crystal, symmetry, case, functional, remark, result, observed
PdSe4Sn, -, two-dimensional crystal, DFT (r2SCAN), -, calculated largest energy gap near the Fermi level 0.727 eV; calculated E_LUMO − E_HOMO 0.727 eV, -
MgNb2O8Ti, "C2, #5", "Ta_Nb (8-fold site), substituted fraction x = 1/4", PBEsol+U, -, calculated largest energy gap near the Fermi level 2.857 eV; calculated E_LUMO − E_HOMO 2.857 eV, -
InGa2Al5N8, P3m1, -, r2SCAN+SOC, -, calculated largest energy gap near the Fermi level 1.866 eV; calculated E_LUMO − E_HOMO 1.866 eV, -
IrLa2NaO6, "P2_1/c, #14", -, HISS, -, calculated largest energy gap near the Fermi level 2.397 eV; max. atomic spin moment ms 1.128 Bohr magnetons, -
Ga3Al5P5As3, Cm, -, BLYP, -, calculated largest energy gap near the Fermi level 1.624 eV; calculated E_LUMO − E_HOMO 1.624 eV, -
O8Si2Sr3V, "P-3m1, #164", "Va_Sr^{0} (6-fold site), 42 atoms per supercell", MS0, -, calculated largest energy gap near the Fermi level 1.207 eV; calculated E_LUMO − E_HOMO 0.493 eV, -
Al2B2CaO7, "R32, #155", "Sn_Al, substituted fraction x = 1/8", DFT (PBEsol), -, calculated largest energy gap near the Fermi level 2.412 eV; calculated E_LUMO − E_HOMO 0.672 eV, -
SnBGe10, P1, middle pair, hybrid DFT (HSE06), -, calculated largest energy gap near the Fermi level 0.482 eV; calculated E_LUMO − E_HOMO 0.000 eV, -
Rb5AuO2Po, P4/mmm, -, hybrid DFT (HSE06), -, calculated largest energy gap near the Fermi level 2.226 eV; calculated E_LUMO − E_HOMO 2.226 eV, -
Ga4GeSe7, "Pc, #7", -, r2SCAN+D3(BJ), -, calculated largest energy gap near the Fermi level 2.046 eV; calculated E_LUMO − E_HOMO 2.046 eV, -
Lu2O5Ti, "C2/c, #15", -, hybrid DFT (HSE06), -, calculated largest energy gap near the Fermi level 4.670 eV; calculated E_LUMO − E_HOMO 4.670 eV, -
Ag2CdSiS4, Pmn21, "Sn substituting for Si, 1 in 4", DD-r2SCANH, -, calculated largest energy gap near the Fermi level 2.471 eV; calculated E_LUMO − E_HOMO 2.471 eV, "undoped Ag2CdSiS4 (Pmn21): band gap 2.56 eV (powder, diffuse reflectance)"
BGaP2, "P3m1, #156", "B_Ga^{0} (site 1 of 2), 32 atoms per supercell", PBE0, -, calculated largest energy gap near the Fermi level 1.828 eV; calculated E_LUMO − E_HOMO 1.828 eV, -
MgCd5S4Te2, P3m1, "neutral S vacancy (site 4 of 4), 36-atom cell", DFT (PBEsol), -, calculated largest energy gap near the Fermi level 0.292 eV; calculated E_LUMO − E_HOMO 0.292 eV, -
α-O5V2, -, "Mn_V, 25% Mn-doped", DFT (PBEsol), "doubtful: the moment doesn't fit the electron count, so bands are partly filled on this k-mesh", calculated largest energy gap near the Fermi level 0.598 eV; calculated E_LUMO − E_HOMO 0.000 eV, "undoped O5V2 (orthorhombic, Pmmn): optical gap 2.2 eV (single crystal, optical absorption edge)"
CdMg2Se3, "Cc, #9", "P_Se (site 2 of 3), substituted fraction x = 1/18", TPSSh, -, calculated largest energy gap near the Fermi level 1.532 eV; calculated E_LUMO − E_HOMO 0.974 eV; net μ_spin per cell 1 Bohr magnetons; max. atomic spin moment ms 0.294 Bohr magnetons, -